{"compound": "rock-salt HfC", "space_group": "Fm-3m", "method": "PBE", "bulk modulus B_0 [GPa]": 241, "lab value": "bulk modulus = 241 GPa (298 K)"}
{"compound": "Mo3WTa4N8", "space_group": "C2/m, monoclinic", "system": "ε_biax = +2.25% in the (010) plane", "method": "r2SCAN", "unit cell dimension a [Å]": 11.84, "lattice parameter b [Å]": 5.730, "c-axis lattice parameter [Å]": 5.043, "ρ_calc [g/cm^3]": 12.70, "average distance from each atom to its closest neighbor [Å]": 2.216, "minimum first-shell distance around Mo [Å]": 2.225}
{"compound": "SiC", "space_group": "P3m1, trigonal", "system": "under 2 GPa", "method": "PBE", "density of states within about 0.2 eV of the Fermi energy [states/eV per atom]": 0.188}
{"compound": "TaAgO3", "space_group": "Pm-3m, cubic", "method": "PBE", "⟨ε_∞⟩": 6.587, "long-wavelength index of refraction (isotropic average)": 2.567, "birefringence (n_e − n_o)": 0.000, "lowest Γ-point phonon frequency excluding acoustic modes (imaginary reported as negative) [cm⁻¹]": 31.24}
{"compound": "Zr2LaKO6", "space_group": "Amm2, orthorhombic", "system": "under 4 GPa", "method": "PBE", "calculated direct band gap [eV]": 3.498}
{"compound": "Y2GaAlO6", "space_group": "R3", "method": "PBEsol", "ρ_calc [g/cm^3]": 5.340, "average distance from each atom to its closest neighbor [Å]": 1.992, "unit cell dimension a [Å]": 5.282, "c-axis lattice parameter [Å]": 14.31, "mean Y-site bond distance (CN = 6) [Å]": 2.271}
{"compound": "rhombohedral TiBaO3", "space_group": "R3m, rhombohedral", "system": "ε_biax = -1.5% in the (0001) plane", "method": "GW (G₀W₀@PBE)", "calculated band gap [eV]": 4.15, "lab value": "unstrained TiBaO3 (tetragonal, P4mm): band gap = 3.3 eV"}
{"compound": "cubic Laves phase Co2Nb", "system": "ε_biax = -3% in the (001) plane", "method": "PET-OMat-S (machine-learned potential)", "average volume per atom [Å3/atom]": 12.3, "lab value": "unstrained Co2Nb (Fd-3m): volume = 12.95 Å³/atom (diffraction)"}
{"compound": "rutile-type CaBr2", "space_group": "P42/mnm", "method": "HSE06@PBE", "calculated band gap [eV]": 5.69}
{"compound": "Sn2CaBaO6", "space_group": "P4/mmm, tetragonal", "method": "PBE", "average volume per atom [Å3/atom]": 14.1}
{"compound": "TaNb3CN2", "space_group": "I4mm, tetragonal", "system": "under 6 GPa", "method": "AM05", "average volume per atom [Å3/atom]": 11.7}
{"compound": "AgK5Se3", "space_group": "P-62m, hexagonal", "system": "ε_biax = -1.5% in the (0001) plane", "method": "PBE+D3(BJ)", "average volume per atom [Å3/atom]": 34.0}
{"compound": "GaB5N5P", "space_group": "P3m1, trigonal", "system": "(0001) biaxial strain, ε_∥ = +2.4%, ε_⊥ = 0", "method": "GFN1-xTB (tight binding)", "remark": "doubtful: it relaxed to a cell whose proportions differ from the given one's by over 8%", "density of states within about 0.4 eV of the Fermi energy [states/eV per atom]": 0.264, "energy relative to the unstrained structure [meV per atom]": 13.62, "average in-plane normal stress (+ tensile, − compressive) [GPa]": 12.05}
{"compound": "ordered AlP0.5As0.5", "space_group": "P-4m2, tetragonal", "system": "shear strain of +3% between the [100] and [001] directions", "method": "PBE", "average distance from each atom to its closest neighbor [Å]": 2.407, "minimum first-shell distance around As [Å]": 2.447, "first-shell As bond distance (max.) [Å]": 2.478}
{"compound": "Al2Ti", "space_group": "Cmmm, orthorhombic", "system": "+1.2% axial strain in the [100] direction", "method": "PBE", "first-shell Ti bond distance (max.) [Å]": 3.030, "avg. transverse strain ε_T [%]": -0.285}
{"compound": "GeZrO4", "space_group": "Cmmm, orthorhombic", "method": "PW91", "formation enthalpy [eV atom⁻¹]": -2.44}
{"compound": "Sn2AuCu5", "space_group": "Amm2, orthorhombic", "system": "ε_biax = -0.5% in the (010) plane", "method": "PBEsol", "density of states within about 0.2 eV of the Fermi energy [states/eV per atom]": 0.260}
{"compound": "B2NP", "space_group": "P3m1", "system": "at 2 GPa", "method": "GFN1-xTB (tight binding)", "average volume per atom [Å3/atom]": 9.6}
{"compound": "PbSe", "space_group": "Pm-3m", "method": "vdW-DF-cx", "mean magnitude of the group velocity on the Fermi surface [10⁵ m/s]": 4.629, "E − E_rocksalt [meV per atom]": 195.6}
{"compound": "InGa2BN4", "space_group": "P3m1", "method": "LAK", "effective mass of electrons [m_e]": 0.23}
{"compound": "Ru6MgAs2P2", "space_group": "Amm2, orthorhombic", "system": "ε_biax = +1% in the (001) plane", "method": "PBE", "calculated band gap [eV]": 0.00}
{"compound": "Na4H3F", "space_group": "P4/mmm, tetragonal", "system": "shear strain of +2.25% between the [110] and [001] directions", "method": "BLYP+D3(BJ)", "calculated direct band gap [eV]": 5.275}
{"compound": "ordered Sn0.5Ge2.5N4", "space_group": "R-3m, rhombohedral", "system": "ε_biax = -2.4% in the (11-20) plane", "method": "r2SCAN", "remark": "doubtful", "reciprocal of the direction-averaged inverse hole effective mass [m_e]": 1.057}
{"compound": "TaHfN", "space_group": "Pm, monoclinic", "system": "Pm configuration, 42% heteroatomic pairs", "method": "PBEsol", "formation enthalpy [eV atom⁻¹]": -1.24}
{"compound": "NiIr2Fe", "space_group": "P-6m2, hexagonal", "method": "PET-OMat-S (machine-learned potential)", "formation enthalpy [eV atom⁻¹]": -0.02}
{"compound": "Co2La2O3Se2", "space_group": "I4/mmm, tetragonal", "system": "non-spin-polarized", "method": "PBEsol", "average volume per atom [Å3/atom]": 14.9, "lab value": "Co2La2O3Se2 (I4/mmm): volume = 16.84 Å³/atom (300 K, diffraction)"}
{"compound": "NiCo2Ru2Si10", "space_group": "R3m, rhombohedral", "system": "ε_biax = +3% in the (0001) plane", "method": "PBEsol", "density of states within about 0.4 eV of the Fermi energy [states/eV per atom]": 0.408, "energy relative to the unstrained structure [meV per atom]": 19.71, "average in-plane normal stress (+ tensile, − compressive) [GPa]": 6.869}
{"compound": "orthorhombic NaOH", "system": "ε_biax = +4.5% in the (001) plane", "method": "GW (G₀W₀@PBE)", "calculated direct band gap [eV]": 5.554}
{"compound": "TiNb3N4", "space_group": "P-6m2, hexagonal", "system": "ε_biax = -3% in the (0001) plane", "method": "PBE", "unit cell dimension a [Å]": 2.860, "c-axis lattice parameter [Å]": 11.45, "ρ_calc [g/cm^3]": 7.835, "average distance from each atom to its closest neighbor [Å]": 2.177, "minimum first-shell distance around Ti [Å]": 2.151, "first-shell Ti bond distance (max.) [Å]": 2.151}
{"compound": "Ge2SSe", "system": "sheet, -1% biaxial strain in its plane", "method": "PBE", "energy relative to the unstrained structure [meV per atom]": 1.337, "mean normal membrane stress (tension positive) [N/m]": -0.532}
{"compound": "In6Fe6Mg", "space_group": "P6/mmm, hexagonal", "method": "PBE", "calculated gap between occupied and unoccupied bands at the sampled k-points (may overestimate the band gap, reported as 0 below 0.1 eV) [eV]": 0.00}
{"compound": "tetragonal SnO", "system": "ε_biax = -1.5% in the (001) plane", "method": "PBE", "remark": "doubtful: it includes the strain energy of another functional's geometry", "energy relative to the unstrained structure [meV per atom]": 9.856}